Computed values

Crystal & Symmetry & System & Functional & Remark & Result & expt. \\
\hline
cubic MgIr2Al & #225 & - & DFT-PBEsol & - & softest optical mode frequency at q = 0 (negative if unstable) 150.0 1/cm & - \\
NaCl-type indium monoantimonide & - & (001)-plane biaxial strain: +0.5% & DFT-r2SCAN & - & softest optical mode frequency at q = 0 (negative if unstable) 94.60 1/cm & - \\
hexagonal TaSiC2 & #186 & - & DFT (LDA) & - & softest optical mode frequency at q = 0 (negative if unstable) 64.79 1/cm & - \\
wurtzite boron nitride & - & (0001)-plane biaxial strain: +1.5% & PBE+D3(BJ) & - & softest optical mode frequency at q = 0 (negative if unstable) 471.0 1/cm; average high-frequency dielectric constant 4.629 & unstrained BN (F-43m): electronic permittivity = 4.46 \\
rhombohedral ScInN2 & #166 & - & optB88-vdW & - & softest optical mode frequency at q = 0 (negative if unstable) 129.0 1/cm & - \\
PtNiSi & F-43m & - & DFT (LDA) & - & softest optical mode frequency at q = 0 (negative if unstable) 214.2 1/cm & - \\
ilmenite-type zinc metatitanate & - & - & DFT-r2SCAN & - & softest optical mode frequency at q = 0 (negative if unstable) 138.0 1/cm; average high-frequency dielectric constant 5.316; orientationally averaged refractive index in the long-wavelength limit 2.306; n_e − n_o -0.226 & - \\
hexagonal Mo2AsP & #187 & - & DFT-PBEsol & - & softest optical mode frequency at q = 0 (negative if unstable) 193.5 1/cm & - \\
orthorhombic Ir2NiSi6 & #71 & - & MACE-MPA-0 (machine-learned potential) & - & softest optical mode frequency at q = 0 (negative if unstable) 75.86 1/cm & - \\
rhombohedral Pt3Cu3Al2 & #166 & - & EAM (force field) & - & softest optical mode frequency at q = 0 (negative if unstable) 36.43 1/cm & - \\
cubic double perovskite barium yttrium niobate & - & (111)-plane biaxial strain: +0.5% & DFT-r2SCAN & - & softest optical mode frequency at q = 0 (negative if unstable) -78.00 1/cm & - \\
InGaP2 & P3m1 & +1.2% biaxial strain in the (0001) plane & DFT-PBEsol & - & softest optical mode frequency at q = 0 (negative if unstable) 60.15 1/cm & - \\
rhombohedral BTaC2 & #160 & - & MACE-MPA-0 (machine-learned potential) & doubtful: it relaxed to a cell whose proportions differ from the given one's by over 8% & softest optical mode frequency at q = 0 (negative if unstable) -90.44 1/cm & - \\
cubic LiPtInGa & #216 & constrained to the LiPtAgGa lattice & PET-OMAD-S (machine-learned potential) & - & softest optical mode frequency at q = 0 (negative if unstable) 144.8 1/cm & - \\
romarchite (tin(II) oxide) & - & (001)-plane biaxial strain: +1.5% & PBEsol+D3(BJ) & - & softest optical mode frequency at q = 0 (negative if unstable) 115.6 1/cm & - \\
cubic Ru3Rh & #221 & - & DFT (LDA) & - & softest optical mode frequency at q = 0 (negative if unstable) 141.5 1/cm & - \\
hexagonal TiMoAlC & #187 & - & PET-OMAD-S (machine-learned potential) & - & softest optical mode frequency at q = 0 (negative if unstable) 86.09 1/cm & - \\
thiospinel magnesium thiochromite & - & - & DFT-PBEsol & - & softest optical mode frequency at q = 0 (negative if unstable) 117.1 1/cm & - \\
trigonal SrGaGeH & #156 & - & DFT-PBE & - & softest optical mode frequency at q = 0 (negative if unstable) 107.8 1/cm & - \\
trigonal In2GaAsSb2 & #156 & uniaxial strain ∥ [1-100]: +2%, transverse dimensions constant & PET-OMat-S (machine-learned potential) & - & softest optical mode frequency at q = 0 (negative if unstable) 31.98 1/cm & - \\
alpha-Zr & P63/mmc & - & vdW-DF & - & softest optical mode frequency at q = 0 (negative if unstable) 74.82 1/cm & - \\
trigonal zirconium(IV) selenide & #164 & - & DFT (LDA) & - & softest optical mode frequency at q = 0 (negative if unstable) 119.4 1/cm & - \\
tetragonal tantalum disilicide & #139 & constrained to the ZrSi2 lattice & PET-OMAD-S (machine-learned potential) & - & softest optical mode frequency at q = 0 (negative if unstable) 173.6 1/cm & - \\
orthorhombic WMoO6 & #25 & - & PET-OMat-S (machine-learned potential) & - & softest optical mode frequency at q = 0 (negative if unstable) -280.1 1/cm & - \\